Experimentally, YbSi (Cmcm) has a formation enthalpy of -102.2 kJ/mol (298 K, Knudsen effusion mass spectrometry and weight loss).
Q: What does r2SCAN give for CrB-type YbSi in No. 63?
A: The ΔE_f is -0.73 eV per atom.

Q: What does r2SCAN+U+rVV10 give for rubidium nickel tribromide in No. 194?
A: The shortest Ni–Br distance is 2.56 Å and the shortest Rb–Br distance is 3.64 Å.

Q: What does r2SCAN give for α-strontium aluminate?
A: The powder SHG coefficient is 0.15 pm/V, the largest nonlinear optical coefficient d with fundamental and second harmonic polarised in the same direction is 0.27 pm/V and the Miller's ratio is 0.028 pm/V.

Q: What does r2SCAN + spin-orbit coupling give for conduction electrons in niobium cobalt indium antimonide Nb2Co2InSb in No. 122 (remark: The undoped crystal's own electrons and holes change the coefficient by 10 μV/K or more up to 10¹⁸ per cm³ at 600 K and up to 10¹⁹ at 900 K, and the second set's often at heavier doping and lower temperature too. Those values hang on the gap, and on giving electrons and holes the same relaxation time. HSE06 gives these bands a gap of 0.89 eV)?
A: The Seebeck coefficient S at T = 600 K and doping concentration 1e+18 cm⁻³ is -709 μV K⁻¹, the Seebeck coefficient S at T = 600 K and doping concentration 1e+19 cm⁻³ is -530 μV K⁻¹, the Seebeck coefficient S at T = 600 K and doping concentration 1e+20 cm⁻³ is -334 μV K⁻¹ and the Seebeck coefficient S at T = 600 K and doping concentration 1e+21 cm⁻³ is -158 μV K⁻¹.

Task: estimate the r2SCAN + spin-orbit coupling result for hole carriers in elpasolite Cs2KScCl6.
Answer: Seebeck coefficient S at T = 600 K and doping concentration 1e+18 cm⁻³ 798 μV K⁻¹, Seebeck coefficient S at T = 600 K and doping concentration 1e+19 cm⁻³ 599 μV K⁻¹, Seebeck coefficient S at T = 600 K and doping concentration 1e+20 cm⁻³ 401 μV K⁻¹ and Seebeck coefficient S at T = 600 K and doping concentration 1e+21 cm⁻³ 202 μV K⁻¹

Q: What does HSE06 + spin-orbit coupling give for holes in LiLa2VO6 in P-1?
A: The Seebeck coefficient S at T = 600 K and doping concentration 1e+18 cm⁻³ is 788 μV K⁻¹, the Seebeck coefficient S at T = 600 K and doping concentration 1e+19 cm⁻³ is 590 μV K⁻¹, the Seebeck coefficient S at T = 600 K and doping concentration 1e+20 cm⁻³ is 392 μV K⁻¹ and the Seebeck coefficient S at T = 600 K and doping concentration 1e+21 cm⁻³ is 196 μV K⁻¹.

Q: What does HSE06 + spin-orbit coupling give for conduction electrons in magnesium beryllium telluride MgBeTe2 in No. 122?
A: The Seebeck coefficient S at T = 300 K and doping concentration 1e+18 cm⁻³ is -369 μV K⁻¹, the Seebeck coefficient S at T = 300 K and doping concentration 1e+19 cm⁻³ is -182 μV K⁻¹ and the Seebeck coefficient S at T = 300 K and doping concentration 1e+20 cm⁻³ is -56 μV K⁻¹.

Q: What does r2SCAN give for the cadmium beryllium selenide CdBeSe2 in No. 33 (calculated at 600 K)?
A: The κ_ph is 3.0 W/(m K), the lattice contribution to thermal conductivity in the isotopically pure limit is 3.0 W/(m K), the lattice thermal conductivity at a crystallite size of 100 nm is 1.6 W/(m K), the lattice contribution to the thermal diffusivity is 1.6 mm²/s, the isochoric heat capacity per unit volume is 1.81 MJ/(m³ K) and the C_v-weighted anharmonic phonon linewidth as % of frequency is 2.4.

Q: What does r2SCAN give for In7GeIrO8 in No. 216 (calculated at 600 K)?
A: The cubic anharmonicity of the forces at classical thermal amplitudes as a percentage of the harmonic term is 23, the % of heat-carrying phonon scattering from 4ph processes is 20 and the percent of lattice heat conduction due to interband phonon tunneling is 17.

Q: What does r2SCAN + spin-orbit coupling give for CuInSnS4 thiospinel in No. 74 (remark: The undoped crystal's own electrons and holes change the coefficient by 10 μV/K or more up to 10¹⁸ per cm³ at 600 K and up to 10¹⁹ at 900 K, and the second set's often at heavier doping and lower temperature too. Those values, of which some even have their sign reversed, hang on the gap, and on giving electrons and holes the same relaxation time. r2SCAN usually makes a gap too narrow. HSE06 gives these bands a gap of 1.32 eV)?
A: The 600 K intrinsic carrier concentration is 2.2e+17 cm⁻³ and the 900 K intrinsic carrier concentration is 4.4e+18 cm⁻³.

Q: What does r2SCAN+rVV10 give for dicalcium nitride in No. 166?
A: The averaged Ca self-IFC is 106 N/m and the averaged N self-IFC is 115 N/m.

Q: What does r2SCAN give for the niobium boride Nb2B3 in No. 63?
A: The elastic compliance S11 at 0 K is 2.46 1/TPa, the elastic compliance S22 at 0 K is 2.04 1/TPa, the elastic compliance S33 at 0 K is 1.96 1/TPa, the elastic compliance S12 at 0 K is -0.59 1/TPa, the elastic compliance S13 at 0 K is -0.56 1/TPa and the elastic compliance S23 at 0 K is -0.29 1/TPa.